Crystal  Space group  System  Method  Remark  Result  expt.
CuH  P63mc  -  SevenNet-0 (machine-learned potential)  -  elastic constant C11 107.4 GPa; elastic constant C12 113.8 GPa; elastic constant C13 132.4 GPa; elastic constant C33 31.17 GPa; elastic constant C44 3.27 GPa  -
Pb4SeSTe2  P4/mmm  -  LDA  -  energy of formation -0.46 eV per atom  -
MoS2  -  sheet, +0.8% uniaxial strain in its plane, at right angles to a shortest lattice vector  LDA  -  theoretical smallest direct gap 1.834 eV  -
cubic perovskite AlLaO$_3$  -  -4.5% [111] uniaxial strain  HSE06  -  theoretical smallest direct gap 4.745 eV  unstrained AlLaO3 (perovskite, R-3c): band gap 5.6 eV
P$_2$Se$_3$  -  2D sheet, in-plane uniaxial ε = +2%, ⊥ shortest lattice translation  r2SCAN  -  electron affinity 3.58 eV  -
Bi$_2$Sb$_4$Te$_9$  -  2D sheet  PBE  -  ionization potential 5.01 eV  -
Cs$_2$TiF$_6$ (cesium titanium fluoride)  P$\bar{3}$m1  -  PET-OMat-S (machine-learned potential)  -  volume 19.8 Å³ per atom  volume 18.59 Å³/atom (295 K, diffraction)
HCoSe2  Cmcm  -  PBEsol  -  volume 16.1 Å³ per atom  -
rutile (TiO$_2$)  -  [001] axis strained by +2.4%, remaining dimensions unchanged  PBE  without LO-TO splitting  top optical phonon 746 cm⁻¹  unstrained TiO2 (rutile, P42/mnm): highest zone-centre phonon 826 cm⁻¹ (Raman-active B2g mode)
HfPtSe$_4$ (hafnium platinum selenide)  P2$_1$/m  -  rev-vdW-DF2  -  hole mass (harmonic mean over directions) 0.608 m_e  -
Y$_2$CdSe$_4$ (yttrium cadmium selenide)  P3m1  pressure: 0.5 GPa  PBE  -  volume 33.7 Å³ per atom  -
Er1 Fe6 Ga6  Immm  -  PBE  -  volume 14.2 Å³ per atom  -